DFT results

Compound	Theory	Lattice constant a [Å]	Lattice constant c [Å]	experiment
NZP-type RbTi2(PO4)3	vdW-DF-cx	8.338	23.750	a = 8.29, c = 23.53 Å (295 K, diffraction)